First-principles data

Task: estimate the r²SCAN result for the (110) facet of C1 N3 Zr4 in P4/mmm (thickness t = 4.6 Å).
Answer: electronic density of states near the Fermi level (within about 0.2 eV) 0.458 states/eV per atom

Experimentally, FeB (Pnma) has an ordered moment of 1.1 μB (for Fe, 4 K, magnetisation).
Task: estimate the SCAN+rVV10 result for iron monoboride (FeB) in I4$_{1}$/amd.
Answer: electronic density of states near the Fermi level (within about 0.4 eV) 0.518 states/eV per atom, spin polarization around the Fermi energy -42.30 % and maximum local spin moment 1.658 Bohr magnetons

Q: What does HSE12s give for Ag3VSe4 in P-43m?
A: The calculated maximum bandgap in the neighbourhood of the Fermi energy is 1.714 eV and the calculated HOMO-LUMO gap is 1.714 eV.

Task: estimate the PBE0-1/3 result for Ba2 O6 Re1 Sr1 in R$\bar{3}$.
Answer: calculated HOMO-LUMO gap 2.888 eV and maximum local spin moment 0.551 Bohr magnetons

Task: estimate the mBEEF result for the Br$_{O}$ defect (next to 1 Ti) in Ruddlesden-Popper strontium orthotitanate in I4/mmm (1 of 20 replaced) (remark: doubtful).
Answer: net μ$_{spin}$ per cell 0.111 Bohr magnetons and maximum local spin moment 0.024 Bohr magnetons

Experimentally, undoped MgGeO3 (Pbca) has an optical gap of 5.68 eV (polycrystal, 295 K, diffuse reflectance).
Task: estimate the vdW-DF-cx result for the Au$_{Ge}$ defect in CaIrO3-type magnesium metagermanate (1 of 6 replaced) (remark: doubtful: the moment doesn't fit the electron count, so bands are partly filled on this k-mesh).
Answer: calculated maximum bandgap in the neighbourhood of the Fermi energy 1.117 eV and calculated HOMO-LUMO gap 0.000 eV

Task: estimate the r²SCAN result for Co1 Ni1 Ru1 in Pmm2.
Answer: total magnetic moment per atom 0.86 μB/atom

Task: estimate the PBEsol result for the Y$_{In}$[0] defect in a sheet of I6 In1 Y1 (32-atom simulation cell, with respect to the elemental phases).
Answer: E$_{f}$ -3.85 eV

Q: What does HSE06 give for the V$_{Pd}$[0] defect in Ca1 In4 Pd1 in P2$_{1}$/m (24-atom simulation cell)?
A: The electronic density of states near the Fermi level (within about 0.4 eV) is 0.334 states/eV per atom.

Task: estimate the HSE06 result for a sheet of Ni5GeS2 in I4/mmm (1 layer).
Answer: electronic density of states near the Fermi level (within about 0.2 eV) 0.415 states/eV per atom

Q: What does HSE06 give for the (100) facet of Ag2 Ge1 Hg1 Te4 in I$\bar{4}$2m (thickness t = 9.5 Å)?
A: The calculated smallest direct gap is 0.769 eV.

Task: estimate the PET-OMat-S (machine-learned potential) result for ordered Cs$_{0.75}$K$_{0.25}$ScTe$_{2}$ in Imm2.
Answer: transverse acoustic velocity v$_{T}$ in polycrystalline form 1.866 km s⁻¹ and Debye temperature derived from elastic moduli 187.3 K

Task: estimate the rMS-RPBEl result for the Si$_{As}$ defect (site 4 of 4) in Al1 As4 B3 in R3m (1 of 16 replaced).
Answer: calculated HOMO-LUMO gap 0.000 eV

Q: What does r²SCAN give for a neutral Ni vacancy in Ba2RhNi in R3m (28-atom cell, from the pure elements)?
A: The E$_{f}$ is 0.88 eV.

Task: estimate the LDA result for Co2 Ni7 in P$\bar{3}$1m (remark: doubtful: it includes the strain energy of another functional's geometry).
Answer: E$_{f}$ 0.02 eV per atom

Q: What does PBEsol give for the Zn$_{Ga}$ defect (10-fold site) in Ga4 Ir2 Sc1 in R$\bar{3}$m (1 of 16 replaced)?
A: The electronic density of states near the Fermi level (within about 0.4 eV) is 0.457 states/eV per atom.

Q: What does r²SCAN give for La4CuO7 in C2/m?
A: The unit cell dimension a is 13.36 Å, the b-axis length is 4.052 Å, the c-axis length is 9.205 Å and the ∠(a, c) of the conventional cell is 133.0 °.

Q: What does MS0 give for Mn3Al9Si in P63/mmc?
A: The maximum local spin moment is 1.826 Bohr magnetons.

Task: estimate the HSE06 result for the (010) facet of La6 S2 Sb1 Te3 in C2/m (thickness t = 19.6 Å).
Answer: work function φ 2.35 eV

Task: estimate the r²SCAN result for the Ru$_{Ti}$ defect in Al2 Bi1 O6 Ti1 in R3 (1 of 4 replaced).
Answer: unit cell dimension a 5.186 Å, c-axis length 13.36 Å, average nearest-neighbor distance at the 6-coordinate dopant site 2.159 Å and lattice volume change on a per-atom basis 0.420 %

Q: What does r²SCAN give for a neutral Ta-on-Cu antisite in Ta5Cu4Ge4 in P-1 (26-atom cell, from the pure elements)?
A: The E$_{f}$ is 1.47 eV.

Task: estimate the r²SCAN result for Al1 Ga1 Ni4 Sc1 Ti1 in Imm2.
Answer: electronic density of states near the Fermi level (within about 0.4 eV) 0.668 states/eV per atom and formation energy referenced to the P$\bar{6}$m2 phases of ScTiNi$_{4}$Al$_{2}$ and ScTiNi$_{4}$Ga$_{2}$ -0.908 meV per atom

Task: estimate the HSE06 result for the (100) facet of Cs1 Na1 Te1 in P4/nmm (thickness t = 7.9 Å).
Answer: E$_{vac}$ − E$_{VBM}$ 4.23 eV

Q: What does r2SCAN-L give for Be1 Cd3 Te4 in P$\bar{4}$3m?
A: The E$_{f}$ is -0.48 eV per atom.

Task: estimate the LDA result for the (010) surface of In2AlF6 in C2/m (7.2 Å film).
Answer: electronic density of states near the Fermi level (within about 0.2 eV) 0.061 states/eV per atom

Q: What does r²SCAN give for the (100) facet of Co1 Mo1 Ni2 in I4/mmm (thickness t = 7.0 Å)?
A: The work function φ is 4.80 eV.

Task: estimate the HSE06 result for the Ti$_{i}$[0] defect in O1 Sn2 Ti6 in Fm$\bar{3}$m (36-atom simulation cell, with respect to the elemental phases) (remark: doubtful: it includes the strain energy of another functional's geometry).
Answer: E$_{f}$ 3.66 eV

Q: What does rev-vdW-DF2 give for Ga2 In1 Se2 Te1 in Cm?
A: The calculated smallest direct gap is 0.253 eV.

Task: estimate the r²SCAN result for Ru3PtCu2Al2 in Fmmm.
Answer: E$_{f}$ -0.29 eV per atom

Q: What does LDA give for Mg3YCu3 in P63/m (remark: doubtful: it includes the strain energy of another functional's geometry)?
A: The E$_{f}$ is -0.07 eV per atom.

Q: What does LDA give for the V$_{Ir}$[0] defect (site 3 of 4) in Ir4 Si4 Ta3 Zr1 in Pm (24-atom simulation cell)?
A: The electronic density of states near the Fermi level (within about 0.4 eV) is 0.453 states/eV per atom.

Task: estimate the HSE06 result for Cd1 Cs2 K2 P2 in R$\bar{3}$m.
Answer: V/N 41.3 A^3/atom